Q: What does r2SCAN+rVV10 give for AgAlSiSe4 in I-4?
A: The calculated energy gap is 2.37 eV.

Q: What does HSE give for TmAgHfS4 in Imma (remark: 4f levels left out)?
A: The calculated energy gap is 1.63 eV.

Q: What does HSE give for KGaS2 in C2/c?
A: The calculated energy gap is 3.83 eV.

Task: estimate the HSE result for Sr2GaRuO6 in C2/m.
Answer: calculated energy gap 2.26 eV

Task: estimate the HSE result for perovskite GdScO3.
Answer: calculated energy gap 6.19 eV

Task: estimate the HSE result for C6H8Cl2N2O2Zn in Pc.
Answer: calculated energy gap 5.84 eV

Q: What does r²SCAN give for Ba3Ca2Au3 in Cmcm?
A: The calculated energy gap is 0.00 eV.

Task: estimate the r²SCAN result for BaZnSbH in P4/nmm.
Answer: calculated energy gap 0.00 eV

Task: estimate the HSE result for BaFe2(PO4)2 in P1.
Answer: calculated energy gap 3.66 eV
Experimentally, BaFe2(PO4)2 (R-3) has an optical gap of 1.5 eV (optical spectroscopy).

Q: What does HSE give for wolframite-type NiMoO4?
A: The calculated energy gap is 3.28 eV.
Measurements on it find a band gap of 1.7 eV (polycrystal, 295 K, optical reflectance edge).

Task: estimate the HSE result for Fe4O4(AsO4)3 in P-43m.
Answer: calculated energy gap 1.58 eV

Q: What does HSE give for C10H9BrO3 in P21?
A: The calculated energy gap is 4.43 eV.

Q: What does HSE give for Tl2MnUTe4 in P2/m?
A: The calculated energy gap is 0.61 eV.

Q: What does HSE give for Na2LiNiCl6 in P1?
A: The calculated energy gap is 1.21 eV.

Q: What does HSE give for Bi2AsS2 in C2/m?
A: The calculated energy gap is 0.68 eV.

Q: What does HSE give for C11H12F2O4 in C2?
A: The calculated energy gap is 4.96 eV.